How well do first-principles methods describe LaAuSb2 (P4/nmm)?

Band gap. In the lab it is 0 eV (a metal, no gap). Calculations give 0.00 eV with AM05, 0.00 eV with mBEEF, 0.00 eV with BEEF-vdW, 0.00 eV with r2SCAN+rVV10, 0.00 eV with r2SCAN+SOC, 0.00 eV with HSE06, 0.00 eV with HSE06 with spin-orbit coupling, 0.00 eV with LDA, 0.00 eV with BLYP, 0.00 eV with PBE, 0.00 eV with PBEsol, 0.00 eV with revTPSS, 0.00 eV with rev-vdW-DF2 and 0.00 eV with r2SCAN.

Volume. Experiment gives 25.66 Å³/atom (diffraction). Calculations give 26.47 Å³/atom with PET-OMat-S (machine-learned potential), 25.94 Å³/atom with optB86b-vdW, 25.27 Å³/atom with PET-OMAD-S (machine-learned potential), 26.59 Å³/atom with PBE, 26.51 Å³/atom with r2SCAN, 28.05 Å³/atom with LAK, 25.46 Å³/atom with vdW-DF-cx, 27.35 Å³/atom with rVV10, 27.14 Å³/atom with revPBE, 25.29 Å³/atom with PBEsol, 24.8 Å³/atom with LDA, 26.14 Å³/atom with HSE06, 28.69 Å³/atom with BLYP and 24.81 Å³/atom with revPBE+D3.